PBEsol run on Hf₃SbTe₃ in P6₃/m finished: density = 8.62 g/cm³, states at Fermi level = 0.54 per eV per atom
HSE06 run on Li4MgSeS2 in R3m finished: calculated band gap = 4.18 eV
a calculation of effective masses (r2SCAN on HSE06's structure, without spin-orbit coupling) run on Ca4GeS5 in I4/mmm (remark: or more) finished: electron mass in the heaviest direction = 50 mₑ, hole mass in the heaviest direction = 50 mₑ
r2SCAN run on Al₂Mg₂SrN₄ in P4/m finished: density = 3.69 g/cm³, energy above competing phases = -40 meV/atom, cohesive energy = 4.78 eV/atom
HSE06 run on CdCa₂Sb₂ in Cmc2₁ finished: calculated band gap = 0.74 eV
r2SCAN run on Sn₃Cu₂Tl₂Se₈ in C2/m finished: density = 6.03 g/cm³, energy above competing phases = 41 meV/atom, cohesive energy = 3.18 eV/atom
HSE06 run on Zn₂MnAs₂ in P3̄m1 finished: calculated least direct gap = 1.40 eV
r2SCAN+rVV10 run on Ag₃O in P3̄1m finished: density = 9.42 g/cm³, energy above competing phases = -44 meV/atom, cohesive energy = 3.23 eV/atom, states at Fermi level = 0.14 per eV per atom
HSE06 run on GeSe in Cmcm finished: calculated least direct gap = 1.13 eV [experiment: GeSe (orthorhombic layered, Pnma): smallest direct gap = 1.21 eV (300 K, photoreflectance)]
r2SCAN+rVV10 run on Li4AgI in R-3m finished: formation energy = -0.44 eV/atom
r2SCAN run on LaAlNb2O8 in P-3m1 finished: volume = 15.0 Å³/atom
r2SCAN run on SrB₂O₄ in C2/c finished: formation energy = -2.91 eV/atom
PBEsol run on Cs4CdC16 in P-3m1, wavelength: 633, thickness: 10 finished: least plasma energy over polarisations = 0.65 eV, ratio of the second-greatest to the greatest of the three principal plasma energies = 1, width of the clear window above the lowest plasmon = 0.15 eV, reflectance at 633 nm = 35 %, plasmonic quality −ε1/ε2 at 633 nm = 0.29, lightness L* = 39
r2SCAN run on LiScZrAl3 in R-3m finished: calculated band gap = 0.00 eV
anisotropic Eliashberg theory in PBEsol run on A15 SnMo₃ finished: superconducting temperature by anisotropic Eliashberg theory = 0.9 K
r2SCAN run on PaSmC₂ in R3̄m finished: volume = 17.3 Å³/atom